Simulation summary

Within r2SCAN-L, Ti8Si2C3N3 [P-3m1] (remark: doubtful: it includes the strain energy of another functional's geometry) is found to have a formation energy of -1.25 eV/atom.

CsY2F7 [Cmmm] was studied in HSE06, where its lattice constant a equals 7.016 Å, its lattice constant b equals 11.62 Å and its lattice constant c equals 4.392 Å.

A neutral arsenic monovacancy (next to 1 Al and 3 Ga) in Ga2AlNAs2 [Cm] (36-atom host supercell, chemical potentials taken from the elemental phases) was studied in r²SCAN, where its formation energy equals 3.13 eV.

A silicon-on-germanium substitution in Ca3GeN [Pm-3m] (1 out of 8) was studied in r2SCAN+rVV10, where its substitution energy equals 0.56 eV.

an Ag2BiSbSe4(110) slab [Imma] (film thickness 14.3 Å) was studied in GGA-PBEsol, where its electron affinity equals 4.25 eV.

an Au3SnSb2(100) slab [I4/mmm] (film thickness 4.0 Å) was studied in r²SCAN, where its mean distance to the nearest neighbour equals 2.649 Å, its distance between the film's outermost nuclei equals 3.891 Å and its shortest distance between two atoms equals 2.647 Å.

Within r²SCAN, a neutral nitrogen monovacancy in La2MnZnN [P4/mmm] (30-atom host supercell, chemical potentials taken from the elemental phases) is found to have a formation energy of 3.63 eV.

Within r²SCAN, Sn substituting for V in VIr3 [Pm-3m] (1 in 8) is found to have a substitution energy of 1.80 eV.

SrCaGa2 [Amm2] was studied in PET-MAD-S 1.6 (machine-learned potential) (remark: doubtful: it relaxed to a cell whose proportions differ from the given one's by over 8%), where its volume equals 28.8 Å³/atom.

Within SevenNet-0 (machine-learned potential), a Pd2Sn4Sb(0001) slab [R-3m] (film thickness 9.5 Å) is found to have a surface energy of 0.44 J/m2.

Within rMS-RPBEl, a ScHfCuGa(110) slab [F-43m] (film thickness 9.2 Å) is found to have a density of states within about 0.2 eV of the Fermi level of 0.892 states/eV per atom and a largest spin moment on one atom of 0.000 μB.

a La2PdNiCu(010) slab [P2_1/m] (film thickness 6.2 Å) was studied in HSEsol, where its theoretical band gap equals 0.00 eV.

A (110) surface slab of ZrTiPd2 (~13 Å thick, indexed on the ordered crystal's axes) was studied in vdW-DF-cx, where its density of states within about 0.2 eV of the Fermi level equals 1.038 states/eV per atom.

Within GGA-PBEsol, Co2Ni2InSnSb2 [Pmm2] is found to have a bulk modulus of 134 GPa.

a Co3Cu(11-20) slab [R-3m] (film thickness 3.7 Å) was studied in HISS (remark: doubtful: the cells may be in different spin or electronic states, so their differences needn't come from the stated change), where its magnetic moment equals 1.52 μB/atom.

an Y3Sb2S(10-10) slab [P-3m1] (film thickness 7.2 Å) was studied in PET-OMAD-S (machine-learned potential), where its surface energy equals 1.24 J/m2.

Within r²SCAN, Zr substituting for U in U2Co2In [P4/mbm] (1 in 12) is found to have a lattice constant a of 7.333 Å, a lattice constant c of 3.282 Å, a mean distance from the doped site to its 6 nearest neighbours of 2.821 Å and a change in volume per atom of -0.498 %.

Within LDA, a neutral oxygen monovacancy in a sheet of aluminum oxide chloride (simulation box of 24 atoms) is found to have an ionization potential of 7.96 eV.

a HfCo6Ga5(010) slab [Cmmm] (film thickness 6.1 Å) was studied in HSE06, where its magnetic moment equals 0.74 μB/atom.

A manganese-on-cobalt substitution (site 1 of 2) in Ru7Co3 [P-6m2] (Mn doping level: 16.7%) was studied in GAM, where its density of states within about 0.4 eV of the Fermi level equals 1.010 states/eV per atom, its spin polarisation near the Fermi level equals -10.32 % and its largest spin moment on one atom equals 2.998 μB.

Within r²SCAN, a ZrNbN(110) slab [P4/nmm] (film thickness 9.3 Å) is found to have a work function of 3.73 eV.

Within rVV10, ScOBr [Pmmn] (remark: doubtful) is found to have a hole mass (harmonic mean over directions) of 1.589 m_e.

A two-dimensional structure of ScSe2 was studied in HSE06, where its theoretical widest gap near the Fermi level equals 2.636 eV and its theoretical gap between filled and empty levels equals 2.636 eV.

Within SG4, a palladium-on-copper substitution (4-fold site) in La2Cu3AuAs4 [C222] (1 out of 9) is found to have a density of states within about 0.4 eV of the Fermi level of 0.248 states/eV per atom.

Within DSH, an iron-on-vanadium substitution in α-trizinc divanadate (1 out of 4) is found to have a theoretical widest gap near the Fermi level of 3.208 eV, a theoretical gap between filled and empty levels of 3.208 eV, a net spin moment of the cell of 3 μB and a largest spin moment on one atom of 3.347 μB. In the lab, undoped Zn3V2O8 (Cmce) shows a band gap of 2.96 eV (powder, UV-vis absorption edge with integrating sphere).

Within GGA-PBEsol, Sm2Mo2C3 [C2/m] is found to have a theoretical band gap of 0.00 eV.

Sb2STe2 [R-3m] was studied in r2SCAN+D3(BJ), where its lattice constant a equals 4.153 Å and its lattice constant c equals 29.91 Å. In the lab, it shows a = 4.168, c = 29.483 Å.

Within r²SCAN, PdPt7Zn3 [Cm] is found to have a density of states within about 0.4 eV of the Fermi level of 0.752 states/eV per atom and an energy of mixing from Pd8Zn3 and Pt8Zn3 in the C2/m structure of -6.487 meV/atom.

Within GGA-PBEsol, a lead-on-silver substitution in RbAg2PS2Se2 [C2] (1 out of 8) (remark: doubtful: the moment doesn't fit the electron count, so bands are partly filled on this k-mesh) is found to have a net spin moment of the cell of 0.860 μB and a largest spin moment on one atom of 0.159 μB.

Cu2Al [P-3m1] was studied in GGA-PBEsol, where its density of states within about 0.2 eV of the Fermi level equals 0.223 states/eV per atom.

RbScHgF6 [P312] was studied in SevenNet-0 (machine-learned potential), where its shear modulus (Hill average) equals 9.04 GPa, its Young's modulus (Hill average) equals 24.07 GPa, its elastic constant C11 equals 49.46 GPa, its elastic constant C12 equals 32.42 GPa, its elastic constant C13 equals 12.32 GPa and its elastic constant C33 equals 24.88 GPa.

Within r²SCAN, a tantalum-on-scandium substitution in ScTiNi [Pnma] (1 out of 8) is found to have a lattice constant a of 6.213 Å, a lattice constant b of 4.311 Å, a lattice constant c of 7.377 Å, a mean distance from the doped site to its nearest neighbour of 2.453 Å and a change in volume per atom of -1.575 %.